First-principles data

Sb$_2$XeF$_{12}$ (P2$_1$, No. 4) by r²SCAN+rVV10 -> n-type DOS effective mass 4.9 m_0, effective density of states for electrons at T = 300 K 2.7e+20 cm⁻³, E$_{CB2}$ − E$_{CB1}$ 0.00 eV, DOS effective mass m*$_{DOS}$ (holes) 27 m_0, 300 K effective density of valence-band states N$_V$ 3.5e+21 cm⁻³, energy separation between the two highest valence bands 0.00 eV
Zn$_3$Pd$_2$NiZr$_3$ (P$\bar{6}$2m, No. 189) by DFT (r2SCAN) -> N_4d(E$_F$) of Zr in states/(eV·Zr atom) 1.24, N_3d(E$_F$) of Ni in states/(eV·Ni atom) 0.45, N_4d(E$_F$) of Pd in states/(eV·Pd atom) 0.16, N_3d(E$_F$) of Zn in states/(eV·Zn atom) 0.014
YPb$_2$LiSe$_4$ (P2/m, No. 10) by hybrid DFT (HSE06) -> computed lowest direct bandgap 1.59 eV, computed band-gap energy (incl. SOC) 1.16 eV, computed lowest direct energy gap with spin–orbit effects 1.16 eV
TmAgTe2 (P-3m1) by hybrid DFT (HSE06) (remark: 4f levels left out) -> computed lowest direct bandgap 1.89 eV, computed band-gap energy (incl. SOC) 0.91 eV, computed lowest direct energy gap with spin–orbit effects 1.72 eV
C$_5$H$_4$BrNO (Pna2$_1$, No. 33) by r²SCAN+rVV10 -> 2p-projected electron count per C site in the occupied bands 2.7, carbon 2p band centre (filled states only, valence band top at zero) -5.06 eV, 1s-projected electron count per H site in the occupied bands 0.6, hydrogen 1s band centre (filled states only, valence band top at zero) -6.23 eV, 2p-projected electron count per O site in the occupied bands 4.7, oxygen 2p band centre (filled states only, valence band top at zero) -4.51 eV
ScCe$_2$Rb$_3$S$_6$ (C2/m, No. 12) by hybrid DFT (HSE06) -> computed lowest direct bandgap 2.84 eV
Ag2FeSbO6 (P21/c) by r²SCAN+U -> mean net atomic charge of Ag from Bader analysis 0.99 e, mean net atomic charge of Fe from Bader analysis 1.97 e, mean net atomic charge of Sb from Bader analysis 3.03 e, mean net atomic charge of O from Bader analysis -1.16 e
Zn$_2$Au$_2$Sc$_3$ (Cmmm, No. 65) by DFT (r2SCAN) -> free-carrier plasma energy without interband screening 4.67 eV, smallest principal value of unscreened ħω_p 3.25 eV, lowest plasmon energy 12.47 eV, Q$_{LSP}$ (−ε′/ε″) at 633 nm 0.66, solar-weighted absorptance of an optically thick sample 38 %, visible light transmission (VLT) through a 10 nm film 46 %
PtCd$_2$O$_4$ (Pbam, No. 55) by DFT (r2SCAN) -> first-neighbor distance r(Pt–O) 2.02 angstrom, first-neighbor distance r(Cd–O) 2.31 angstrom
Co$_2$AsO$_4$Cl (P2$_1$/m, No. 11) by r²SCAN+U shifted to the HSE06 gap -> n$_∞$ 1.85, ε$_∞$ 3.40, refractive index at 589 nm 1.88, optical anisotropy Δn in the long-wavelength limit 0.056, birefringence (λ = 589 nm) 0.060, Abbe number 36
MgSr$_2$AsP (Cmc2$_1$, No. 36) by r²SCAN+rVV10 shifted to the HSE06 gap -> refractive index at 589 nm for light polarized along a 3.10, b-axis refractive index at 589 nm 3.13, refractive index n in the crystallographic c direction at λ = 589 nm 3.26
SrSeO$_4$ (strontium selenate) (Cmcm, No. 63) by DFT (r2SCAN) -> average volume per atom 16 A^3/atom; vs measured: SrSeO4 (P21/c): volume = 14.52 Å³/atom (diffraction)